{"compound": "wolframite-type ScTaO4", "method": "r²SCAN", "κ_lat along the a axis at 300 K from the phonon Boltzmann equation in r2SCAN [W/(m K)]": 9.72, "b-axis lattice thermal conductivity at 300 K from the Boltzmann transport equation with r2SCAN [W/(m K)]": 6.74, "κ_ph ∥ c (300 K, BTE, r2SCAN) [W/(m K)]": 11.86, "phonon mean free path at which the normalized cumulative κ_L reaches 0.5 (BTE with r2SCAN, T = 300 K) [nm]": 41.7, "isotopically pure average lattice thermal conductivity at 300 K (r2SCAN, BTE) [W/(m K)]": 9.45, "four-phonon (4ph) share of scattering among the phonons responsible for heat transport at 300 K from the Peierls–Boltzmann equation in r2SCAN [%]": 3.0}
{"compound": "ZnInGaO4", "space_group": "R3m", "method": "r²SCANh", "static dielectric constant κ": 10.2}
{"compound": "Gd2GaAsO7", "space_group": "Imma", "method": "r²SCAN", "average volume per atom [Å3/atom]": 11.5}
{"compound": "barite-type BaMnO4", "method": "HSE06", "calculated electronic band gap [eV]": 1.79}
{"compound": "Hf3AlB8", "space_group": "P6/mmm", "method": "r²SCAN", "average volume per atom [Å3/atom]": 9.6}
{"compound": "AsSeS", "space_group": "C2/m", "method": "r²SCAN+D4", "net magnetization [μB/atom]": 0.00}
{"compound": "Pd16B3", "space_group": "C2/c", "method": "r²SCAN, for the best-conducting or the mean polarisation", "remark": "above a zero of ε1 at 5.39 eV that is too damped to count", "lowest plasmon energy for the electric field along the most conductive direction or averaged over directions [eV]": 23.05}
{"compound": "LaZnPO", "space_group": "P4/nmm", "method": "phonons at Γ and the response to a field (r²SCAN+rVV10)", "relative permittivity ε_r (static, AMSET input)": 22.7, "polar phonon effective energy ħω_eff [meV]": 42}
{"compound": "Cu2Ta4O11", "space_group": "C2/c", "method": "r²SCAN", "calculated smallest direct band-gap energy E_g,dir [eV]": 1.78}
{"compound": "LaCrOSe2", "space_group": "Pnma", "method": "HSE06", "calculated smallest direct band-gap energy E_g,dir [eV]": 1.70, "calculated band gap including spin-orbit coupling [eV]": 1.24}
{"compound": "Al8BC5", "space_group": "Cm", "method": "anisotropic Eliashberg theory in r²SCAN", "superconducting transition temperature from anisotropic Eliashberg theory with the r2SCAN functional [K]": 0.3}
{"compound": "GeSb2S4", "space_group": "R3m", "system": "(11-20) facet", "method": "r²SCAN+rVV10", "E_surf [J/m2]": 0.38}
{"compound": "MnIn6Bi2", "space_group": "Amm2", "system": "gap: HSE06, wavelength: 193, period: 100, width: 30, height: 150", "method": "Meep, on r²SCAN", "ER of the wire-grid polarizer (WGP) at 193 nm [dB]": 3.8, "WGP transmission T (λ = 193 nm) [%]": 27}
{"compound": "MgHgSe2", "space_group": "Pmn21", "method": "Boltzmann equation in r²SCAN+rVV10", "wave-like tunneling fraction of the lattice thermal conductivity at 300 K from the Boltzmann transport equation with r2SCAN [%]": 14.08, "lattice thermal conductivity anisotropy ratio κ_max/κ_min at 300 K (BTE, r2SCAN)": 2.47, "300 K lattice thermal conductivity (LTC) in the lowest-κ direction from r2SCAN Boltzmann transport calculations [W/(m K)]": 0.43, "mean relative spectral width of the phonon modes at 300 K from Boltzmann transport theory at the r²SCAN level [%]": 6.11, "average lattice thermal conductivity at 300 K (r2SCAN+rVV10) [W/(m K)]": 0.736}
{"compound": "Ba2NpO5", "space_group": "C2/c", "method": "r²SCAN", "shear modulus [GPa]": 36, "Young modulus [GPa]": 95}
{"compound": "Sc4BiS2", "space_group": "Cmcm", "method": "r²SCAN", "formation energy [eV atom⁻¹]": -1.49}
{"compound": "LiLuS2", "space_group": "R-3m", "method": "Boltzmann equation in r²SCAN", "r2SCAN average phonon linewidth-to-frequency ratio at 300 K [%]": 8.6}
{"compound": "Si3Te4", "space_group": "R-3m", "method": "r²SCAN+D4", "formation energy [eV atom⁻¹]": 0.11}
{"compound": "Ru3Os", "space_group": "P6_3/mmc", "system": "(30-31) facet", "method": "r²SCAN", "E_surf [J/m2]": 3.37}
{"compound": "RhIrB", "space_group": "Pnma", "method": "Eliashberg theory (on r²SCAN's linear response, with PBEsol's spin-orbit correction)", "r2SCAN electronic specific heat coefficient γ, including any spin-orbit correction [mJ/(mol K²)]": 4.74, "r2SCAN superconducting critical temperature from the anisotropic Eliashberg equations with any spin–orbit coupling (SOC) correction applied [K]": 0.0, "electron-phonon coupling constant λ": 0.34, "isotropic Eliashberg T_c (r2SCAN, SOC-corrected where applicable) [K]": 0.0, "λ⟨ω²⟩ (r2SCAN, with any SOC correction) [meV²]": 230, "electron-phonon-coupling-weighted log-average phonon energy [meV]": 17.7}
{"compound": "Ta2Te4O13", "space_group": "Pc", "method": "r²SCAN", "calculated density [g/cm³]": 6.37, "energy above the convex hull of competing phases [meV atom⁻¹]": 15, "cohesive energy of the solid [eV atom⁻¹]": 5.07}
{"compound": "YNbN2", "space_group": "P6_3/mmc", "method": "Boltzmann equation in r²SCAN", "remark": "without scattering by electrons", "κ_ph anisotropy (most conductive over least conductive direction) at T = 300 K in r2SCAN": 1.64, "lowest directional κ_L at 300 K (r2SCAN) [W/(m K)]": 58.78, "Tr(κ_L)/3 at 300 K from DFT (r2SCAN) and the Boltzmann transport equation [W/(m K)]": 83.78}
{"compound": "Sn4SiS6", "space_group": "Cc", "method": "a photodiode's simulation (drift-diffusion, with HSE06's gap and AMSET on r²SCAN's bands)", "photodiode cut-off frequency [GHz]": 7.14, "η × f_3dB [GHz]": 7.14, "saturation current density J_sat [A/cm²]": 1502.8}
{"compound": "NaCa3Si2N5", "space_group": "C2/c", "system": "temperature: 300", "method": "r²SCAN", "four-phonon (4ph) share of scattering among the phonons responsible for heat transport at 300 K from the Peierls–Boltzmann equation in r2SCAN [%]": 13.3, "phonon mean free path at which the normalized cumulative κ_L reaches 0.5 (BTE with r2SCAN, T = 300 K) [nm]": 15.6}
{"compound": "B2CS", "space_group": "I-42d", "method": "derived from AMSET without the carriers' screening of phonons (r²SCAN's bands fitted to HSE06's, with spin-orbit coupling), and from the phonons' Boltzmann equation (r²SCAN)", "maximum n-type thermoelectric figure of merit at 900 K (κ_L scaled from 300 K)": 0.071}
{"compound": "alpha-Sm", "space_group": "R-3m", "method": "r²SCAN", "average volume per atom [Å3/atom]": 34.5, "experiment": "volume = 33.12 Å³/atom (diffraction)"}
{"compound": "Li4IrO4", "space_group": "I4/m", "method": "r²SCAN", "bulk modulus B_0 [GPa]": 66}
{"compound": "SrPdAs", "space_group": "P6_3/mmc", "method": "r²SCAN", "net magnetization [μB/atom]": 0.00}
{"compound": "Ho3N2", "space_group": "P-3m1", "method": "anisotropic Eliashberg theory in r²SCAN", "r2SCAN superconducting critical temperature from the anisotropic Eliashberg equations with any spin–orbit coupling (SOC) correction applied [K]": 0.0}
{"compound": "Cs8NaAu6", "space_group": "R-3", "system": "(0001) facet", "method": "r²SCAN", "vacuum work function [eV]": 1.50}
{"compound": "Sc6SiS5", "space_group": "C2/m", "method": "r²SCAN", "average volume per atom [Å3/atom]": 18.2}
{"compound": "Cr2TeO6", "space_group": "P42/mnm", "method": "r²SCAN+U with the gap of HSE06, with independent particles", "k_film(193 nm)": 0.71, "film refractive index at 193 nm": 2.58}